Q: What does mBJ give for AlBN2 (space group Pm, No. 6) (+2.4% (001) biaxial strain, out-of-plane dimension fixed)?
A: The calculated smallest direct gap is 4.023 eV.

Task: estimate the r2SCAN result for HfSnGe2O8 (space group I-4m2, No. 119).
Answer: calculated smallest direct gap 2.649 eV

Q: What does PW91 give for SiSn (space group P-3m1, No. 164) (remark: doubtful)?
A: The mean Fermi velocity is 4.157 10⁵ m/s.

Task: estimate the SevenNet-l3i5 (machine-learned potential) result for BaNCOCl (space group P21/m, No. 11).
Answer: volume 20 Å³/atom

Q: What does PBEsol give for sodium scandium tungsten oxide (NaScW2O8) (space group I-4, No. 82) (remark: doubtful: it includes the strain energy of another functional's geometry)?
A: The formation energy is -2.5 eV/atom.

Q: What does PBEsol give for GeSb2Se2Te2 (space group R-3m, No. 166) (at 2 GPa)?
A: The lattice constant a is 4.059 Å, the lattice constant c is 37.11 Å, the density is 6.861 g/cm³, the mean distance to the nearest neighbour is 2.855 Å, the shortest distance from Te to its first shell of neighbours is 2.858 Å and the longest distance from Te to its first shell of neighbours is 3.058 Å.

Q: What does PBEsol give for the Ti-Zn-Ga compound TiZnGa2 (space group P4/mmm, No. 123) (under uniaxial strain of +0.5% in the [001] direction)?
A: The density of states within about 0.2 eV of the Fermi level is 0.305 states/eV per atom and the mean Fermi velocity is 6.373 10⁵ m/s.

Q: What does PET-MAD-S 1.6 (machine-learned potential) give for TiHfSi2 (space group Pmmm) (remark: without LO-TO splitting)?
A: The highest zone-center phonon is 360 cm-1.

As measured, WN (phase not stated) has a density of 15940 kg/m³, or 15.94 g/cm³.
Q: What does PBEsol give for WN (space group P63/mmc)?
A: The density is 16.39 g/cm³, the mean distance to the nearest neighbour is 2.161 Å, the lattice constant a is 2.836 Å, the lattice constant c is 11.51 Å and the shortest distance from W to another atom is 2.142 Å.

Q: What does PET-MAD-S 1.6+D3(BJ) (machine-learned potential) give for indium aluminum nitride (InAl2N3) (space group P3m1, No. 156) (under uniaxial strain of -2% in the [1-100] direction)?
A: The volume is 12 Å³/atom.

Q: What does r2SCAN give for scandium copper gallium oxide (ScCu2GaO4) (space group P-3m1, No. 164) (remark: doubtful)?
A: The hole mass (harmonic mean over directions) is 1.290 m_e.

Q: What does PBE give for the Ag-In compound AgIn (space group P4/mmm, No. 123)?
A: The lattice constant a is 3.157 Å, the lattice constant c is 4.237 Å, the density is 8.757 g/cm³ and the mean distance to the nearest neighbour is 3.078 Å.

Experimentally, InAs0.50Sb0.50 (alloy, zinc blende, F-43m) has a band gap of 0.11 eV (film, 5 K, magneto-infrared transmission).
Task: estimate the WC result for In2SbAs (space group P-4m2, No. 115) (at 6 GPa).
Answer: calculated band gap 0.0 eV

Q: What does PBEsol give for yttrium scandium aluminum nitride (YSc2AlN4) (space group Cm, No. 8) (remark: doubtful: the gap is so narrow that the bands may be inverted)?
A: The hole mass (harmonic mean over directions) is 0.472 m_e.

Task: estimate the PBE+U result for barium iron indium fluoride (BaFeInF7) (space group C2/c, No. 15).
Answer: formation energy -3.2 eV/atom

In the lab, In (I4/mmm) at ambient pressure shows a band gap of 0 eV (a metal, no gap).
Task: estimate the PBE result for body-centered tetragonal In (at 3 GPa).
Answer: calculated band gap 0.0 eV

Task: estimate the GFN1-xTB (tight binding) result for In7P5As2 (space group R3m, No. 160) (under uniaxial strain of -2.4% in the [0001] direction).
Answer: volume 27 Å³/atom

Q: What does rev-vdW-DF2 give for PdSeS (space group Pca21, No. 29) (under biaxial strain of +0.8% in the (001) plane)?
A: The lattice constant a is 5.818 Å, the lattice constant b is 5.722 Å, the lattice constant c is 7.170 Å, the density is 6.051 g/cm³, the mean distance to the nearest neighbour is 2.301 Å and the shortest distance from Se to its first shell of neighbours is 2.266 Å.

Task: estimate the LDA result for ruthenium niobium nitride (RuNbN2) (space group P2/m, No. 10).
Answer: density of states within about 0.4 eV of the Fermi level 0.410 states/eV per atom

Task: estimate the RPBE result for cadmium mercury iodide (CdHgI4) (space group C2/m, No. 12) (remark: doubtful).
Answer: hole mass (harmonic mean over directions) 0.775 m_e

In experiments on MgZn2O3 (alloy, P63mc), the band gap is 3.99 eV (film, optical transmission).
Q: What does rSCAN give for MgZn2O3 (space group P63mc)?
A: The calculated smallest direct gap is 1.897 eV.

Q: What does PBEsol give for cadmium zinc oxide (CdZn5O6) (space group R3, No. 146) (in the MgZn5O6 lattice)?
A: The mean distance to the nearest neighbour is 1.955 Å and the mean distance from the Cd site to its 4 nearest neighbours is 2.147 Å.

Q: What does GFN1-xTB (tight binding) give for SnSi4C5 (space group R3m, No. 160) (under biaxial strain of +0.5% in the (0001) plane)?
A: The volume is 12 Å³/atom.

Q: What does PBE+U give for Sr2MnB6O12 (space group R-3, No. 148)?
A: The largest spin moment on one atom is 4.650 μB.

Q: What does PBE give for indium gallium aluminum oxide (InGa2AlO6) (space group Cm, No. 8) (under uniaxial strain of -2% in the [001] direction)?
A: The electron effective mass is 0.25 m_e.

Experimentally, unstrained InP (F-43m) has a shear modulus of 34.3 GPa (isotropic average of measured elastic constants) and a Young's modulus of 86 GPa.
Q: What does WC give for indium phosphide (InP) (space group P63mc, No. 186) (in the InAs lattice) (remark: doubtful)?
A: The shear modulus (Hill average) is 27.13 GPa, the Young's modulus (Hill average) is 64.60 GPa, the elastic constant C11 is 75.84 GPa, the elastic constant C12 is 20.61 GPa, the elastic constant C13 is 9.04 GPa and the elastic constant C33 is 83.93 GPa.

Task: estimate the PBE0 result for lutetium scandium oxide (LuScO3) (space group R3m, No. 160).
Answer: calculated smallest direct gap 5.998 eV

Q: What does PBEsol give for WGeSi (space group I4mm, No. 107)?
A: The formation energy is -0.2 eV/atom.

Q: What does PBE+D3(BJ) give for copper tin oxide (CuSn5O6) (space group Cm, No. 8) (at 10 GPa)?
A: The lattice constant a is 9.818 Å, the lattice constant b is 5.217 Å, the lattice constant c is 6.685 Å, the density is 7.337 g/cm³, the mean distance to the nearest neighbour is 2.103 Å and the mean distance from the Cu site to its 4 nearest neighbours is 2.019 Å.

Task: estimate the LDA result for Cs2SnBrI5 (space group I4mm, No. 107).
Answer: lattice constant a 7.925 Å, lattice constant c 11.12 Å, density 5.227 g/cm³ and mean distance to the nearest neighbour 3.039 Å

Q: What does LDA give for rhombohedral LaAlO3 (space group R-3c, No. 167) (under biaxial strain of +3% in the (0001) plane)?
A: The strain normal to the (0001) plane is -1.379 %.

Experimentally, BaF2 (Pnma) has a refractive index of 1.518 (9-coordinated Ba, at 589 nm, mean over crystal directions if anisotropic). Experimentally, BaF2 (fluorite, Fm-3m) has an electronic permittivity of 2.17 (298 K).
Task: estimate the r2SCAN result for orthorhombic BaF2 (space group Pnma).
Answer: lowest optical phonon at the zone centre (negative if imaginary) 42.59 cm⁻¹, mean electronic relative permittivity 2.456 and long-wavelength refractive index (mean over directions) 1.567